spinel MgTm2Se4(111) surface, top layer half a plane of Tm, then Mg, from the bulk band edges by r2SCAN+rVV10 (remark: 4f levels left out) → ionization potential 5.2 eV
LaCuZnP2 [P3m1], (10-12) surface, ending in P over Zn by r2SCAN → work function 3.9 eV
Al8Fe4Nd(110) surface [I4/mmm], top layer 2 Al, then 2 Al and 2 Fe by r2SCAN → work function 4.0 eV
La2NiBi [Pnma], (100) surface, ending in Bi over La and Ni by r2SCAN+rVV10 → surface energy 1.1 J/m²
NiC6N2H4Br2 [Pmc21] by HSE06 → computed layer band gap 2.14 eV
rock-salt MnTe [Fm-3m], (100) surface, ending in MnTe over MnTe, from the bulk band edges by HSE06 → ionization potential 4.5 eV [observed: MnTe (P63mc): ionisation energy 5 eV (film, UPS work function plus XPS valence-band maximum)]
CsNS2O4F2(010) surface [P2_1/c], top layer O, then O and SO2, from the bulk band edges by r2SCAN → electron affinity 1.5 eV
Ag2CaO4 [I4_1/a], Ca_i defect, assuming phase equilibrium with the bulk decomposition products by r2SCAN with HSE06 band edges (remark: further charges may be stable) → formation energy with Fermi level in mid gap 3.77 eV
RhZr2(101) surface [I4/mcm], top layer Zr, then Rh by r2SCAN → tensile surface stress averaged over directions 1.8 N/m
Ti3AlN4 [Pm-3m], dilute Mg solute by r2SCAN (remark: it replaces Al) → heat of solution at saturation -2.13 eV, change of volume 2.0 Å³ per solute atom
Ge2TeSe(100) surface [Pmc2_1], top layer GeTe, then GeSe, from the bulk band edges by HSE06 → electron affinity 4.2 eV
MgTe0.75Se0.25 [P6_3mc], random alloy by r2SCAN+rVV10 → mean nearest neighbour distances (Mg–Te) 2.78 Å, mean nearest neighbour distances (Mg–Se) 2.60 Å